[rigid-ion Morse (force field)] tetragonal germanium oxide, -1% biaxial strain parallel to (100): atomic volume = 9.3 Å³ per atom [lab value: unstrained GeO2 (P42/mnm): volume 9.22 Å³/atom (diffraction)]
[GGA-PBE] ordered Sn0.375Si0.625 in P3m1, No. 156: atomic volume = 25.6 Å³ per atom
[PBE+D3(BJ)] Al1 B2 N3 in P-6m2, No. 187, external pressure of 6 GPa: atomic volume = 9.2 Å³ per atom
[GGA-PBE] C1 Cr1 N1 Nb1 in P4/mmm, No. 123 (remark: not the ground state): atomic volume = 10.2 Å³ per atom